Computed values

formula  symmetry  case  experiment  theory  remark  result
Zn3BeTe4  P-43m  substitutional nitrogen on the tellurium site  -  DFT-r2SCAN  -  defect's formation energy in mid-gap, under the growth that favours it 2.79 eV
La2NiMnO6  Fm-3m  -  -  DFT-HSE06  -  coupling between nearest neighbours by HSE06 (positive if antiferromagnetic) -18.88 meV
white tin (elemental tin)  -  resistance: 4, gap: 0.67  -  a qubit's simulation  -  qubit's frequency 28.9 GHz
rubidium niobate  R3m  -  -  DFT-r2SCAN  -  density 5.48 g/cm³; energy above competing phases 28 meV/atom; cohesive energy 5.84 eV/atom
cubic perovskite NaMoO3  -  -  -  DFT-r2SCAN  the magnetic order is undecided  net magnetic moment 0.03 μB/atom
RbNa2Bi  Fm-3m  -  -  r2SCAN+rVV10  -  volume 31.4 Å³/atom
elemental lead  Fm-3m  -  band gap 0 eV (a metal, no gap)  DFT-r2SCAN  -  computed band gap 0.00 eV
GaAl3N4  I-42m  -  -  DFT-r2SCAN  -  mean electron effective mass 0.40 m_e
Mg3ZnO4  Pm-3m  -  -  DFT-r2SCAN  -  hole mass in the heaviest direction 0.92 mₑ; density-of-states mass of the holes 6.54 mₑ; holes' distance to the next band at their edge 1.85 eV; holes' least distance to the next band, among the states near their edge 0.00 eV
aluminium nitride  F-43m  -  AlN (P63mc): formation enthalpy -322 kJ/mol  DFT-r2SCAN  -  formation energy -1.61 eV/atom
zinc-blende GaSb  F-43m  -  band gap 0.7 eV (zincblende, 300 K)  r2SCAN+rVV10  -  computed band gap 0.51 eV
europous oxide  Fm-3m  -  density 8.21 g/cm³  DFT-r2SCAN  -  density 8.67 g/cm³; energy above competing phases -105 meV/atom; cohesive energy 5.54 eV/atom; states at Fermi level 0.47 per eV per atom
magnesium monoxide  -  -  -  DFT-r2SCAN  -  p-type doping limit above the valence-band top 0.13 eV; n-type doping limit below the conduction-band bottom 0.51 eV
KMoO3  Pm-3m  wavelength: 1064  -  PBEsol bands without spin  -  free electrons' plasma energy from the bands 5.08 eV; plasma edge from the bands 2.04 eV; ε1 at 1064 nm from the bands -14.3; ε2 at 1064 nm from the bands 2.0
In2GaP3  Imm2  -  -  DFT-r2SCAN  -  computed least direct gap 1.27 eV
zinc monoxide  -  gap: name QSGW with the vertex gap 4.046 direct_gap 4.046, wavelength: 222  -  DFT-r2SCAN  -  absorption coefficient at 222 nm 18.74 per μm; computed Kane energy of the transition across the least direct gap 3.18 eV
rock-salt europium monosulfide  -  valence: 2  -  DFT-PBEsol  -  repulsion U of the 4f shell by constrained occupation 6.60 eV
lithium manganese(II) phosphate  Pna2_1  -  LiMnPO4 (lithiophilite, Pnma): density 3.5 g/cm³  DFT-r2SCAN  -  density 2.96 g/cm³; energy above competing phases 29 meV/atom; cohesive energy 5.20 eV/atom
β-gallia  C2/m  -  -  r2SCAN, with self-interaction removed  -  hole self-trapping energy 0.68 eV; depth of the self-trapped hole's level 1.84 eV
KNa2Bi  Fm-3m  -  -  PBE0  -  band gap by PBE0 1.05 eV
PSCl2F  Pnma  -  -  r2SCAN+rVV10  -  density 1.99 g/cm³; cohesive energy 3.23 eV/atom